formula  symmetry  system  method  remark  calculated band gap [eV]  observed
RbNa5As2  Immm  +1% biaxial strain in the (010) plane, other dimensions held  PBE0  -  0.89  -
GeSi7C2  Imm2  +2.25% shear strain between [010] and [001]  HSE12s  -  0.00  -
Ca3Zn3Hg  Imm2  -  HISS  -  0.00  -
monoclinic Tl4IrS4  No. 12  -  HSE06  doubtful: a missing or small moment may come from starting with too little spin, or none  0.00  -
hexagonal MgAuB4  No. 191  -  PBEsol  -  0.00  -
Ti4GaSn  P-6m2  -  sX-LDA  -  0.00  -
monoclinic Y3ScAl4O12  No. 6  -  r2SCANh  -  6.25  -
tetragonal NaLaTi2O6 (sodium lanthanum titanate)  No. 123  on the lattice of NaLaZr2O6  revTPSS  -  1.65  -
Mn3Si  Pm-3n  at 6 GPa  HISS  -  0.00  Mn3Si (Fm-3m) at ambient pressure: band gap 0 eV (a metal, no gap)
monoclinic Nb2TaSiGe5  No. 5  -2.4% biaxial strain in the (001) plane  HSE06  -  0.00  -
ZrSe2O6  P-3m1  +3% biaxial strain in the (0001) plane, other dimensions held  rev-vdW-DF2  -  3.68  -
TiNi2Al5  Cm  -  HSE06  -  0.00  -
orthorhombic GaInPAs  No. 25  -  HSE06  -  1.14  -
rhombohedral InF3 (indium(III) fluoride)  No. 167  -2% biaxial strain in the (0001) plane  LDA  -  3.86  unstrained InF3 (R-3c): band gap 8.2 eV
orthorhombic CoAl2SeO8  No. 65  on the lattice of CoAl2TeO8  HSEsol  -  1.62  -
trigonal InGa3Tl4Se8  No. 156  -  HSE06+D3  -  0.53  -
trigonal Ti3Ru3C4  No. 156  -  HSE03  -  0.35  -
trigonal GeIn4STe6  No. 164  -3% biaxial strain in the (0001) plane, other dimensions held  rev-vdW-DF2  -  0.00  -
rhombohedral La4Ag2PbGa  No. 166  +3.6% uniaxial strain along [11-20]  MS0  -  0.00  -
Ni3Sb2  Ibam  -1% biaxial strain in the (001) plane  HISS  -  0.00  -
monoclinic La3YAu4Pb4  No. 12  -  HSE06  -  0.00  -
FeIr3  I4/mmm  -  HSE03  -  0.00  -
NOCl  Pnma  -  r2SCANh  -  2.54  -
orthorhombic MnAl2Ge  No. 63  spins alternating (100) planes  r2SCAN  -  0.00  -